Simulation summary

When Ru_{Fe} (site 2 of 4) in MnFe4Pt4Ni (No. 99) (Ru doping level: 25%) is calculated with r²SCAN (remark: not the ground state; doubtful), the unit-cell parameter a is 2.729 Å, the cell parameter along the c axis is 18.43 Å, the average distance from the impurity site to the 12 nearest atoms is 2.750 Å and the change in cell volume per atom is 0.916 %. Experiment gives MgF2 (P42/mnm) a volume of 10.88 Å³/atom (diffraction). We ran GAM on sellaite (MgF2) and found that its V/N is 11.3 Å³/atom. When a (11-20) slab of Sc2PAs (No. 166) (5.6 Å slab) is calculated with r²SCAN, the surface formation energy is 1.67 J/m². When Cd3Hg2S4Te (No. 44) is calculated with HSE, the calculated widest gap in the density of states around EF is 0.699 eV and the calculated energy of the lowest unoccupied state relative to the highest occupied state is 0.699 eV. When a (11-20) slab of LiNbO3-type MgSnO3 (7.9 Å slab) is calculated with r²SCAN, the calculated Eg (direct) is 1.692 eV. We ran LAK on Sc4Ir2Au (No. 166) and found that its electronic density of states near the Fermi level (within about 0.4 eV) is 0.500 states/eV per atom. When the (11-20) surface of Ta2AlC (R3m) (7.7 Å film) is calculated with HSE, the WF is 3.62 eV. When a (010) slab of CuZn3Ga (No. 63) (11.5 Å slab) is calculated with vdW-DF-C09, the WF is 3.87 eV. When a (110) slab of Mn2Fe2PdNi3 (No. 123) (3.7 Å slab) is calculated with GGA-PBEsol, the average nearest-neighbor distance ⟨dNN⟩ is 2.411 Å, the film thickness (nucleus to nucleus) is 2.104 Å and the shortest interatomic distance is 2.327 Å. When Ca2IrPdZn (No. 44) is calculated with PET-MAD-S 1.6 (machine-learned potential), the V/N is 20.5 Å³/atom. We ran r²SCAN on a (10-11) slab of IrPt (No. 166) (7.1 Å slab) and found that its average nearest-neighbor distance ⟨dNN⟩ is 2.660 Å, its film thickness (nucleus to nucleus) is 6.361 Å and its shortest interatomic distance is 2.621 Å. When BaAlAs2O8 (P-3m1) is calculated with GGA-PBEsol, the electronic density of states near the Fermi level (within about 0.4 eV) is 0.568 states/eV per atom, the arithmetic mean of the Voigt and Reuss shear moduli is 28.66 GPa, the E_Hill is 76.01 GPa, the elastic constant C11 is 163.1 GPa, the elastic constant C12 is 85.40 GPa and the elastic constant C13 is 33.04 GPa. We ran r²SCAN+SOC on a (110) slab of Ir3PtAl4 (No. 123) (8.2 Å slab) and found that its electronic density of states near the Fermi level (within about 0.2 eV) is 0.476 states/eV per atom. We ran GGA-PBEsol on In_{Al} (next to 9 Al and 3 Ni) in NiAl (No. 164) (1-in-27 replacement) and found that its electronic density of states near the Fermi level (within about 0.4 eV) is 1.064 states/eV per atom. We ran GGA-PBEsol on O substituting for P in Ni8In2P (P4/mmm) (1 in 4) and found that its electronic density of states near the Fermi level (within about 0.4 eV) is 0.918 states/eV per atom. When Pd8PtTe6 (No. 8) (small pair separation) is calculated with HSE, the electronic density of states near the Fermi level (within about 0.4 eV) is 0.438 states/eV per atom. When a (11-20) slab of Zr2TiN (No. 194) (7.9 Å slab) is calculated with HSE, the electronic density of states near the Fermi level (within about 0.2 eV) is 0.648 states/eV per atom. We ran HSE on Pd4Ni4SnGe3 (No. 42) and found that its V/N is 14.0 Å³/atom. We ran GGA-PBEsol on neutral Ga_{Mg} (13-fold site) in Mg4GaSn3 (No. 123) (32-atom simulation cell) (remark: doubtful) and found that its electronic density of states near the Fermi level (within about 0.4 eV) is 0.439 states/eV per atom. When a (110) slab of CoPtNi3 (No. 107) (5.5 Å slab) is calculated with r²SCAN, the WF is 5.02 eV. When Cs substituting for Ba in K2BaBiH (P2/m) (1 in 6) is calculated with GGA-PBEsol, the calculated widest gap in the density of states around EF is 0.490 eV and the calculated energy of the lowest unoccupied state relative to the highest occupied state is 0.000 eV. When neutral Ca_{i} in CaY2Se4 (No. 10) (28-atom simulation cell) is calculated with mBEEF (remark: doubtful), the total spin moment ms of the cell is 0.334 Bohr magnetons and the largest on-site spin moment is 0.033 Bohr magnetons. We ran DD-RSH-CAM on Al_{Ga} (site 2 of 3) in InGa2As3 (No. 115) (1-in-8 replacement) and found that its calculated widest gap in the density of states around EF is 0.942 eV and its calculated energy of the lowest unoccupied state relative to the highest occupied state is 0.942 eV. When neutral V_{Al} in CaAlF6 (No. 225) (32-atom simulation cell) is calculated with r²SCAN, the electronic density of states near the Fermi level (within about 0.4 eV) is 1.396 states/eV per atom.